Crystal, Space group, System, Method, Remark, Calculated band gap [eV], experiment
WGeSiO6, P2, at 9 GPa, LDA, -, 2.40, -
cubic Mn3Ga, Fm-3m, -, r2SCAN, not the ground state, 0.00, "Mn3Ga (tetragonal DO22, I4/mmm): band gap = 0 eV (a metal, no gap)"
Na3Bi2PS6, P-3m1, using the Cu3Bi2PS6 cell parameters, LDA, -, 0.00, -
MgGaAlO4, Imma, -1% biaxial strain in the (001) plane, PBE, -, 3.86, -
GeSi2N4, Cc, -, r2SCAN, -, 3.73, -
B2NSb, P-6m2, -, HSE06, -, 0.00, -
Sr2AsF, P4/mmm, "-3% biaxial strain in the (001) plane, other dimensions held", PBEsol, -, 0.00, -
SbGa4AlN6, P3m1, using the YGa4AlN6 cell parameters, PBE, -, 0.00, -
Ni3Cu3Sn2, R3m, under 20 GPa pressure, rev-vdW-DF2, -, 0.00, -
Ti2Fe4SnC, P4/mmm, under 10 GPa pressure, LDA, -, 0.00, -
Al3GaN4, Pm-3m, at 9 GPa, GW (G0W0@PBE), -, 3.67, "Al0.75Ga0.25N (alloy, wurtzite, P63mc): band gap = 5.25 eV (film, 300 K, deep-UV photoluminescence)"
Au2In6Bi, P-3m1, -, r2SCAN, -, 0.00, -
YTaO4, P-4m2, -, HSEsol, -, 3.84, YTaO4 (phase not stated): optical gap = 5.2 eV (luminescence excitation spectrum)
orthorhombic BaCl2, Pnma, -, HSE06@PBE, -, 6.46, -
cubic BaZrO3, Pm-3m, -, HSE06, -, 4.62, "band gap = 5.0 eV (perovskite, powder, optical spectroscopy)"
W3Mo3B2P2, Amm2, "(001) plane strained biaxially by +2%, remaining dimensions unchanged", PBE, -, 0.00, -
LaCo3Si2, P6/mmm, -, PBE, -, 0.00, -
β-CrPO4, Cmcm, -, PBE0, not the ground state, 4.36, -
KAuH2O2, Pm, using the KAgH2O2 cell parameters, PBE+D3(BJ), doubtful: the gap is so narrow that the bands may be crossed or inverted, 0.11, -
LiNO3, R3m, -, PBE+D3(BJ), -, 2.58, -
Mn2BiCl, P3m1, under 1.5 GPa pressure, PBE, doubtful: the gap is so narrow that the bands may be crossed or inverted, 0.13, -
ordered AgBr0.75Cl0.25, Pm-3m, using the Na4Br3Cl cell parameters, MS2, -, 1.01, -
ordered W0.5Mo0.5Si2, P2, "uniaxially strained by +4.5% along [100], zero transverse strain", PBEsol, -, 0.00, -
CuGaSiO4, C2/m, -, r2SCAN, -, 0.30, -
Sc4CN3, Pm-3m, -, LDA, -, 0.00, -
AlB2N3, P6_3mc, biaxially strained by -0.5% in the (0001) plane, GW (G0W0@PBEsol), -, 5.16, -
RuIr2VO8, Cmm2, using the RuIr2NbO8 cell parameters, PBE, -, 0.00, -
LuLaFe4, F-43m, -, r²SCAN+rVV10, -, 0.00, -
InGa7Te8, P3m1, on the lattice of InGa7Se8, LDA, -, 0.00, -
ordered TaAs0.5P0.5, Imm2, "(001) plane strained biaxially by -2.25%, remaining dimensions unchanged", TPSS, -, 0.00, -
K2Sn2AsSb, P3m1, under uniaxial strain of -2% in the [1-100] direction, HSE06, -, 0.55, -
L12 Fe3Pt, Pm-3m, +2% uniaxial strain along [001], PBE, -, 0.00, -